First-principles data

Task: estimate the r²SCAN result for K3Sb in P63/mmc.
Answer: lowest optical phonon at the zone centre (negative if imaginary) 39.54 cm⁻¹

Q: What does GGA-PBE give for MnZr2Al in Fm-3m?
A: The density is 6.146 g/cm³, the mean distance to the nearest neighbour is 2.852 Å, the lattice constant a is 6.586 Å and the mean distance from the Mn site to its 8 nearest neighbours is 2.852 Å.

Task: estimate the PET-MAD-S 1.6 (machine-learned potential) result for ordered Sr₀.₅Ca₁.₅ZnAs₂ in Amm2, orthorhombic.
Answer: lowest optical phonon at the zone centre (negative if imaginary) 45.54 cm⁻¹

Q: What does r²SCAN give for Ca₂PbSn₅ in Pmmm, orthorhombic (remark: doubtful: it includes the strain energy of another functional's geometry)?
A: The energy of formation is -0.3 eV/atom.

Q: What does MACE-MPA-0 (machine-learned potential) give for BaSc₂ZrS₄ in C2/m, monoclinic (ε_biax = +1.5% in the (001) plane)?
A: The energy relative to the unstrained cell is 3.738 meV/atom and the mean in-plane stress, positive in tension is 1.762 GPa.

Q: What does GGA-PBE give for zincblende CdTe in F-43m, cubic (ε = +1% along [111], all other strain components zero)?
A: The lowest optical phonon at the zone centre (negative if imaginary) is 127.0 cm⁻¹.

Task: estimate the GGA-PBEsol result for CdZn₅O₆ in Cm, monoclinic ([001] axis strained uniaxially by -0.8%).
Answer: longest distance from O to its first shell of neighbours 2.174 Å and mean transverse strain 0.320 %

Q: What does SevenNet-l3i5 (machine-learned potential) give for B₃NPAs in P3m1, trigonal?
A: The energy of formation is -0.1 eV/atom.

Task: estimate the revPBE result for ordered FeS₀.₅Se₀.₅ in P2₁/m, monoclinic (remark: doubtful: it includes the strain energy of another functional's geometry).
Answer: energy of formation -0.1 eV/atom

Q: What does DFT-LDA give for ordered Ga₁.₅Al₀.₅NP in Cm, monoclinic ([010] axis strained uniaxially by -2.4%)?
A: The volume is 15 Å³/atom.

Task: estimate the GGA-PBE result for zircon-type LuVO₄ in I4₁/amd, tetragonal.
Answer: lowest optical phonon at the zone centre (negative if imaginary) 94.79 cm⁻¹

Task: estimate the WC result for BaHg₂As₂ in I4/mmm, tetragonal ([110] axis strained uniaxially by -2.4%).
Answer: calculated band gap 0.0 eV

Task: estimate the r²SCAN result for VW₃MoC₄N in Cm, monoclinic ([100] axis strained uniaxially by +2.25%).
Answer: lattice constant a 12.55 Å, lattice constant b 2.878 Å, lattice constant c 5.709 Å, density 12.30 g/cm³, mean distance to the nearest neighbour 2.161 Å and shortest distance from Mo to its first shell of neighbours 2.168 Å

Q: What does GGA-PBEsol give for NbTaAl6 in C2/m (+2% biaxial strain in the (001) plane)?
A: The volume is 16 Å³/atom.

Measurements on SiO2 (quartz, P3121) find a band gap of 9.0 eV (approximate).
Q: What does HSE06@PBE give for α-cristobalite SiO₂ in P4₁2₁2, tetragonal?
A: The calculated band gap is 7.4 eV.

In the lab, Na2MgCrF7 (Imma) shows a = 7.15, b = 10.2, c = 7.39 Å (powder, on the paper's own axes).
Q: What does PBE+U give for Na₂MgCrF₇ in Imma, orthorhombic?
A: The lattice constant a is 7.266 Å, the lattice constant b is 10.38 Å and the lattice constant c is 7.536 Å.

Q: What does SevenNet-l3i5 (machine-learned potential) give for Heusler AuCuZn₂ in Fm-3m, cubic ([111] axis strained uniaxially by +2%)?
A: The energy relative to the unstrained cell is 0.946 meV/atom and the uniaxial stress, positive in tension is 0.987 GPa.

Task: estimate the GGA-PBE result for ordered RuGe₀.₅Si₀.₅ in P2₁/m, monoclinic.
Answer: volume 14 Å³/atom

Q: What does PET-MAD-S 1.6+D3(BJ) (machine-learned potential) give for CuAu-ordered In₀.₅Ga₀.₅Sb?
A: The bulk modulus is 46 GPa.

Task: estimate the GGA-PBEsol result for ordered W₀.₅Mo₀.₅N in P-3m1, trigonal ([0001] axis strained uniaxially by +0.5%).
Answer: density of states within about 0.2 eV of the Fermi level 0.441 states/eV per atom, mean Fermi velocity 7.347 10⁵ m/s, energy relative to the unstrained cell 0.494 meV/atom and uniaxial stress, positive in tension 3.356 GPa

Q: What does PET-OMAD-S (machine-learned potential) give for Sn2STe in R-3m (on the lattice of Pb2STe)?
A: The elastic constant C44 is 32.96 GPa, the Poisson's ratio (Hill average) is 0.255, the longitudinal speed of sound in a polycrystal is 3.416 km/s, the transverse speed of sound in a polycrystal is 1.958 km/s and the elastic Debye temperature is 209.8 K.

Task: estimate the MACE-MPA-0 (machine-learned potential) result for Sr₂MnFeO₆ in P4/mmm, tetragonal (ε_biax = +1.6% in the (100) plane).
Answer: volume 12 Å³/atom

Task: estimate the GGA-PBE result for an ultrathin sheet of ordered W₀.₅Mo₀.₅O₃ (remark: doubtful).
Answer: electron affinity 7.9 eV

Task: estimate the GGA-PBEsol result for Bi₂FeNiO₆ in R3, rhombohedral ([0001] axis strained uniaxially by +1.5%).
Answer: net moment 0.4 μB/atom